First-principles data

When the (111) surface of Cd (space group Fm-3m) (22.7 Å film) is calculated with DFT-PBEsol, the work function is 4.07 eV. Measurements on Cd (A3, P63/mmc) find a work function of 4.1 eV.
We ran r²SCAN+rVV10+SOC on Sn on the Al site (Sn$_{Al}$) (next to 1 Cu and 6 Pt) in rhombohedral Al$_{4}$CuPt$_{3}$ (space group R3) (x_Sn = 12.5%) and found that its density of states within about 0.4 eV of the Fermi energy is 0.253 states/eV per atom.
We ran DFT-PBE on tetragonal Sc$_{5}$N$_{4}$P (space group I4/m) and found that its cell parameter a is 7.376 Å, its c-axis lattice parameter is 4.754 Å, its calculated density is 4.003 g/cm3, its average nearest-neighbor distance is 2.204 Å and its smallest interatomic separation is 2.163 Å.
We ran DFT-PBE on InGaScAlO6 (space group Cm) (remark: doubtful) and found that its hole effective mass (harmonic mean over directions) is 2.314 m₀.
We ran HSE06@PBE on a (001)-oriented B1 MgSe surface (film thickness 5.4 Å) and found that its calculated band gap is 3.33 eV. In experiments on bulk MgSe (zincblende, F-43m), the band gap is 4.0 eV.
When the (110) surface of NbP (space group I41md) (7.0 Å film) is calculated with r²SCAN+rVV10, the work function is 3.92 eV.
We ran HSE06@PBE on a neutral S interstitial in InGa3Se3S (space group P3m1) (32-atom cell) and found that its calculated maximum gap around the Fermi energy is 1.222 eV and its calculated HOMO-LUMO gap is 1.222 eV.
We ran PBE0+D3(BJ)-ATM on a (11-20)-oriented rhombohedral InCdScO$_{4}$ surface (space group R3m) (film thickness 5.1 Å) and found that its electron affinity is 2.93 eV.
When the (100) surface of CeNi2Ge2 (space group I4/mmm) (6.1 Å film) is calculated with DFT-PBEsol, the work function is 3.87 eV.
When a (010)-oriented orthorhombic SnMg$_{2}$O$_{4}$ surface (space group Pbam) (film thickness 14.7 Å) is calculated with PET-OMat-S (machine-learned potential), the surface energy σ is 0.91 J/m².
We ran DFT-PBEsol on a film, in (110) orientation, of Ag$_{2}$Sr (t ≈ 8 Å, outermost Ag atoms replaced with Zn) and found that its work function is 3.18 eV.
We ran PBE0@PBE on γ-GaSe and found that its calculated E$_{g}$^dir is 1.951 eV. Measurements on it find a band gap of 2.0 eV.
When Al2TeSe (space group P-6m2) is calculated with r²SCAN+D4, the hole effective mass (harmonic mean over directions) is 0.450 m₀, the Hill shear modulus is 15.90 GPa, the Young's modulus (Voigt–Reuss–Hill average) is 39.62 GPa, the elastic stiffness coefficient c$_{11}$ is 85.95 GPa, the elastic stiffness coefficient c$_{12}$ is 22.31 GPa and the elastic stiffness coefficient c$_{13}$ is 7.42 GPa.
When the (001) surface of MoSi (space group P213) (7.3 Å film) is calculated with SevenNet-0 (machine-learned potential), the surface energy σ is 1.70 J/m².
When Sn on the As site (Sn$_{As}$) (site 3 of 6) in monoclinic Ga$_{5}$InAs$_{6}$ (space group Pm) (x_Sn = 4.17%) is calculated with DFT (LDA), the calculated HOMO-LUMO gap is 0.000 eV.
When rhombohedral Co$_{6}$Ir (space group R-3) is calculated with DFT-PBEsol, the lowest zone-center optical phonon frequency (negative if imaginary) is 135.5 cm-1.
We ran DFT (LDA) on Al2Ga2SbAs3 (space group Cmm2) (remark: doubtful: it includes the strain energy of another functional's geometry) and found that its ΔH$_{mix}$ relative to Al$_{4}$SbAs$_{3}$ (P-43m) and Ga$_{4}$SbAs$_{3}$ (P-43m) is 4.590 meV atom⁻¹.
We ran DFT-PBEsol on orthorhombic InAu$_{3}$ (space group Pmmn) and found that its cell parameter a is 4.706 Å, its b is 5.911 Å, its c-axis lattice parameter is 5.144 Å, its calculated density is 16.38 g/cm3, its average nearest-neighbor distance is 2.905 Å and its smallest interatomic separation is 2.902 Å. In the lab, InAu3 (Pmmn) shows a = 4.746, b = 5.864, c = 5.168 Å (diffraction, on the paper's own axes).
We ran DFT (r2SCAN) on Li on the Mg site (Li$_{Mg}$) in ilmenite-type SnMgO$_{3}$ (space group R-3) (on 1 of 8 sublattice sites) and found that its substitution energy E$_{sub}$ is 4.36 eV.
When orthorhombic FeHfSi (space group Pnma) is calculated with PET-OMat-S (machine-learned potential), the volume per atom is 14.5 Å3/atom.
We ran DFT (LDA) on a (11-20)-oriented rhombohedral CuSrBaO$_{2}$Br surface (space group R3m) (film thickness 6.1 Å) and found that its average nearest-neighbor distance is 2.177 Å, its height difference between the highest and lowest nuclei in the film is 4.263 Å and its smallest interatomic separation is 1.767 Å.
We ran DFT (r2SCAN) on a (010)-oriented orthorhombic ordered Cd$_{0.5}$Zn$_{0.5}$F$_{2}$ surface (space group Cmmm) (film thickness 14.0 Å) and found that its electron affinity is 5.09 eV.
When a neutral Te vacancy (V$_{Te}$) (next to 6 Sb) in monoclinic BiSbTe$_{3}$ (space group C2/m) (30-atom cell, μ$_{i}$ = μ$_{i}$(pure element)) is calculated with PBEsol+D3(BJ) (remark: doubtful: it includes the strain energy of another functional's geometry), the defect formation energy is 2.28 eV.
When triclinic Al$_{4}$Sc$_{2}$GaInO$_{12}$ (space group P-1) is calculated with DFT-PBE, the calculated density is 4.432 g/cm3, the average nearest-neighbor distance is 1.844 Å, the cell parameter a is 5.087 Å, the b is 5.095 Å, the c-axis lattice parameter is 8.305 Å and the mean bond length at the In site for 4-fold coordination is 2.153 Å.
We ran DFT-PBE on orthorhombic TaInO$_{4}$ (space group Cmcm) and found that its E$_{form}$ is -2.22 eV atom⁻¹.
When O on the N site (O$_{N}$) (next to 2 Al) in monoclinic Al$_{2}$In$_{2}$N$_{3}$P (space group Cm) (on 1 of 12 sublattice sites) is calculated with DFT (r2SCAN), the calculated HOMO-LUMO gap is 0.000 eV.
We ran DFT-PBEsol on In on the Si site (In$_{Si}$) in tetragonal SnMg$_{2}$SiN$_{4}$ (space group I-4) (1-in-4 doping, with +3% equibiaxial strain parallel to (001)) and found that its cell parameter a is 4.852 Å, its c-axis lattice parameter is 8.701 Å, its average distance from the dopant site to its 4 nearest neighbors is 2.116 Å and its per-atom volume change ΔV/V$_{0}$ is 3.587 %.
When a (101)-oriented L10 PtFe surface (film thickness 10.9 Å) is calculated with DFT-PBE, the net magnetization is 1.65 μB per atom.
We ran DFT (LDA) on monoclinic Mg$_{8}$S$_{3}$O$_{5}$ (space group C2) and found that its E$_{form}$ is -2.27 eV atom⁻¹.
When a neutral Si vacancy (next to 3 Hf, 9 Si, 1 Ti and 1 W) in Hf2TiWSi8 (space group C222) (24-atom cell) is calculated with DFT-PBE, the density of states within about 0.4 eV of the Fermi energy is 0.369 states/eV per atom.
When tetragonal Al$_{5}$Cu$_{2}$Ni$_{3}$ (space group P4/mmm) is calculated with DFT-PBE, the lowest zone-center optical phonon frequency (negative if imaginary) is 87.98 cm-1.
We ran RPBE+D3 on a (10-10)-oriented hexagonal AgCl surface (space group P6$_{3}$mc) (film thickness 10.9 Å) (remark: doubtful: it includes the strain energy of another functional's geometry) and found that its surface energy σ is 0.29 J/m².